DFT results

[PW91] ZrV2CN2 (P3m1), (11-20) surface, 7.6 Å film (remark: doubtful: it includes the strain energy of another functional's geometry): E_surf = 2.23 J m⁻²
[PBEsol] L11 NiCu (10-10) surface, film 5.7 angstroms in thickness: N(E) within ~0.2 eV of EF = 1.111 states/eV per atom, largest atomic spin magnetic moment = 0.629 μ_B
[MACE-MPA-0 (machine-learned potential)] KBiS2 (R-3m): atomic volume = 27.9 Å³/atom [measured: volume 27.18 Å³/atom (293 K, diffraction)]
[PBE+D3(BJ)] LaI2 (I4/mmm, #139), ultrathin sheet, number of layers: 1: work function Φ = 3.82 eV
[PBE] ZrSi2 (C2/c, #15): a-axis lattice constant = 3.704 Å, unit-cell parameter b = 14.79 Å, c-axis lattice parameter = 3.679 Å
[MACE-MPA-0+D3(BJ) (machine-learned potential)] ordered Cd0.5Zn0.5Te0.75Se0.25 (Fmm2, #42): GH = 15.71 GPa, Young's modulus (Voigt–Reuss–Hill average) = 42.47 GPa, highest Γ-point phonon frequency of the simulation cell = 193.1 cm-1, formation energy referenced to the P-4m2 phases of CdZnTe2 and CdZnSe2 = 5.619 meV atom⁻¹, Hill-averaged Poisson ratio = 0.352, polycrystalline longitudinal sound velocity = 3.492 km/s
[r2SCAN+rVV10] BN (P-6m2), Al substituting for B (site 1 of 2), 1 in 18: calculated largest spacing between adjacent energy levels near the Fermi level = 4.136 eV, calculated gap between the highest occupied and lowest unoccupied levels = 4.136 eV [measured: undoped BN (P-6m2): optical gap 6.04 eV (deep-UV cryogenic micro-photoluminescence of the exciton)]
[PBEsol] B3AlP4 (P-4m2), neutral P-on-B antisite (site 2 of 2), 32-atom cell, from the pure elements (remark: doubtful): ΔEf = 2.30 eV
[PBE+D3] Cu (Fm-3m), (110) surface, 14.2 Å film (remark: doubtful: it includes the strain energy of another functional's geometry): E_surf = 2.33 J m⁻² [measured: Cu (fcc, Fm-3m): mean surface energy 1.75 J/m²]
[r²SCAN] Sn5ZnO6 (Pm, #6): electron effective mass m* = 0.43 m_0
[MS2] InGaTe2 (R-3m), (11-20) surface, 8.3 Å film: N(E) within ~0.2 eV of EF = 0.344 states/eV per atom
[bond-order (force field)] cubic CdSe (F-43m, #216): highest Γ-point phonon frequency of the simulation cell = 227.2 cm-1
[PET-OMat-S+D3(BJ) (machine-learned potential)] ordered In0.375Ga0.375Al0.25N (Cm, #8), neutral vacancy on the In sublattice (site 3 of 3), 32-atom cell, chemical potentials of the pure elements: ΔEf = 5.80 eV
[LDA] W2MoSi6 (001) surface (C222, #21), film 19.8 angstroms in thickness (remark: doubtful: it includes the strain energy of another functional's geometry): E_surf = 2.33 J m⁻²
[PBEsol] TiNbGe4 (110) surface (F222, #22), film 8.6 angstroms in thickness: work function Φ = 4.15 eV
[PET-OMat-S (machine-learned potential)] ordered Cd0.8Zn0.2Te (100) surface (Imm2, #44), film 4.6 angstroms in thickness: E_surf = 0.16 J m⁻²